DFT results

As measured, unstrained AlP (sphalerite, F-43m) has an electronic permittivity of 7.5 (derived from refractive index measurements). DFT-r2SCAN gives wurtzite aluminum monophosphide (ε_[11-20] = +2%, uniaxial) a mean high-frequency relative permittivity of 7.389.
In the lab, CaO (Fm-3m) shows an electronic permittivity of 3.27. DFT-PBE predicts that rock-salt burnt lime (Fm-3m) has a mean high-frequency relative permittivity of 3.782.
DFT-PBEsol gives cubic bismuth(III) chloride (Pm-3m) (+1% biaxial strain parallel to (001)) (remark: doubtful: the k-mesh, or the interpolation on it, may be too coarse) a mean high-frequency relative permittivity of 5.055 and a n_∞ (orientational average) of 2.248.
DFT-PBEsol gives trigonal C2 Si1 (P3m1) a mean high-frequency relative permittivity of 7.118, a n_∞ (orientational average) of 2.668 and a refractive index difference n_e − n_o of -0.041.
DFT (LDA) gives tetragonal Al1 N2 Sc1 (P4/mmm) (-1% biaxial strain parallel to (110)) (remark: doubtful) a mean high-frequency relative permittivity of 9.919.
DFT-PBEsol gives stannite CuZn2GaS4 (ε_[001] = +2%, uniaxial) (remark: doubtful) a mean high-frequency relative permittivity of 7.300 and a n_∞ (orientational average) of 2.702.
DFT-PBEsol gives rhombohedral Al1 Ga1 In2 P4 (R3m) (P = 3 GPa) (remark: doubtful) a mean high-frequency relative permittivity of 10.15 and a n_∞ (orientational average) of 3.186.
In experiments on GaN (zinc blende, F-43m) at ambient pressure, the electronic permittivity is 5.35 (single crystal, 300 K). DFT-PBEsol gives zinc-blende GaN (F-43m) (at 2 GPa) a mean high-frequency relative permittivity of 5.877.
DFT-PBEsol gives tetragonal In1 N4 Sc2 Y1 (I4/mmm) (remark: doubtful) a mean high-frequency relative permittivity of 10.35 and a n_∞ (orientational average) of 3.217.
DFT-PBEsol predicts that cubic K3 O4 Sb1 (I-43m) has a mean high-frequency relative permittivity of 2.939.
Experiment gives unstrained Se (P3121) an electronic permittivity of 6.6 (in the basal plane, crystalline, infrared). PBE+D3(BJ) gives trigonal elemental selenium (P3_121) (+2% biaxial strain parallel to (0001), zero out-of-plane strain) (remark: doubtful) a mean high-frequency relative permittivity of 18.22.
DFT-PBE predicts that cubic titanium orthosilicate (F-43m) has a mean high-frequency relative permittivity of 2.582, a n_∞ (orientational average) of 1.607 and a refractive index difference n_e − n_o of 0.000.
DFT-PBE gives trigonal Al3 O6 Sc1 (P-3m1) (-3% biaxial strain parallel to (0001)) a mean high-frequency relative permittivity of 3.582, a n_∞ (orientational average) of 1.893 and a refractive index difference n_e − n_o of -0.071.
DFT (LDA) gives trigonal Al1 P2 Sc1 (P3m1) (P = 2 GPa) a mean high-frequency relative permittivity of 9.241 and a n_∞ (orientational average) of 3.040.
DFT (LDA) gives tetragonal Ba1 Cd1 F1 P1 (P4/nmm) (remark: doubtful) a mean high-frequency relative permittivity of 7.723 and a n_∞ (orientational average) of 2.779.
DFT-PBEsol gives CaBrCl (P2/m) (+1.2% biaxial strain in the (001) plane) a mean high-frequency relative permittivity of 3.058 and a n_∞ (orientational average) of 1.749.
As measured, GaP (F-43m) has an electronic permittivity of 9.1 (optical dielectric constant). DFT-PBE predicts that GaP (R-3m) (remark: doubtful) has a mean high-frequency relative permittivity of 12.61.
DFT-PBEsol gives tetragonal aluminum orthotantalate (I-4m2) a mean high-frequency relative permittivity of 4.457, a n_∞ (orientational average) of 2.111 and a refractive index difference n_e − n_o of 0.005.
DFT-PBE predicts that cubic zirconium nitride fluoride (F-43m) has a mean high-frequency relative permittivity of 6.725, a n_∞ (orientational average) of 2.593 and a refractive index difference n_e − n_o of 0.000.
DFT-PBE gives cubic tungsten dinitride (Fd-3m) (ε_[001] = +1.5%, uniaxial) (remark: doubtful) a mean high-frequency relative permittivity of 12.19 and a n_∞ (orientational average) of 3.491.
Experimentally, unstrained TiO2 (anatase, I41/amd) has an electronic permittivity of 6.25 (at 600 nm) and a refractive index of 2.6 (at 589 nm, single value). DFT-PBEsol predicts that anatase TiO2 (I41/amd) (+3% biaxial strain in the (001) plane, other dimensions held) has a mean high-frequency relative permittivity of 6.820 and a n_∞ (orientational average) of 2.612.
When MgS (Fm-3m) is measured, the electronic permittivity is 5.11 (rock-salt) and the refractive index is 2.271 (B1, at 589 nm). DFT-PBEsol gives rock-salt magnesium monosulfide (Fm-3m) a mean high-frequency relative permittivity of 5.479, a n_∞ (orientational average) of 2.341 and a refractive index difference n_e − n_o of 0.000.
As measured, CuCl (F-43m) has an electronic permittivity of 3.7 and a refractive index of 1.933 (zincblende, single crystal, at 671 nm). DFT-PBEsol gives zinc-blende CuCl (F-43m) (remark: doubtful) a mean high-frequency relative permittivity of 5.702 and a n_∞ (orientational average) of 2.388.
In the lab, unstrained AlSb (F-43m) shows an electronic permittivity of 10.24. DFT-PBEsol predicts that zinc-blende aluminium antimonide (+4.5% biaxial strain parallel to (111), zero out-of-plane strain) (remark: doubtful) has a mean high-frequency relative permittivity of 13.83.
DFT-r2SCAN gives rhombohedral In1 N2 Sc1 (R-3m) (-0.8% biaxial strain parallel to (0001)) a mean high-frequency relative permittivity of 8.010.
DFT-r2SCAN predicts that hexagonal Ca2 H3 N1 O6 (P-62m) has a mean high-frequency relative permittivity of 2.832, a n_∞ (orientational average) of 1.683 and a refractive index difference n_e − n_o of -0.104.
DFT-PBEsol predicts that cubic Ca1 Na3 Se4 Y1 (P-43m) has a mean high-frequency relative permittivity of 4.385, a n_∞ (orientational average) of 2.094 and a refractive index difference n_e − n_o of 0.000.
DFT-PBE predicts that Sc3InN4 (Pm-3m) (-2.4% biaxial strain in the (001) plane) (remark: doubtful) has a mean high-frequency relative permittivity of 11.90 and a n_∞ (orientational average) of 3.450.
DFT-r2SCAN gives cubic F6 In1 Li1 Tl2 (Fm-3m) (ε_[001] = +1%, uniaxial) a mean high-frequency relative permittivity of 2.939, a n_∞ (orientational average) of 1.714 and a refractive index difference n_e − n_o of 0.000.
DFT (LDA) gives hexagonal dilithium peroxide (P6_3/mmc) (+0.75% biaxial strain parallel to (0001)) a mean high-frequency relative permittivity of 3.198, a n_∞ (orientational average) of 1.788 and a refractive index difference n_e − n_o of 0.327.
AM05 gives Ba2ZrPbO6 (I4/m) a mean high-frequency relative permittivity of 5.251, a n_∞ (orientational average) of 2.292 and a refractive index difference n_e − n_o of 0.025.
In the lab, unstrained AlAs (F-43m) shows an electronic permittivity of 8.16. DFT-PBEsol predicts that WZ aluminium arsenide (+3.6% biaxial strain parallel to (10-10)) (remark: doubtful) has a mean high-frequency relative permittivity of 10.04.